First-principles data

## WTa3Se4Te4 (P3m1)
r²SCAN results
remark: doubtful: it includes the strain energy of another functional's geometry
E_form: -0.51 eV/atom

## strontium silicide SrSi2 (P6_3/mmc)
PBEsol results
E_form: -0.39 eV/atom
experimental value: SrSi2 (I41/amd): formation enthalpy -120.9 kJ/mol, or -0.4177 eV/atom (298 K, Knudsen effusion mass spectrometry and weight loss)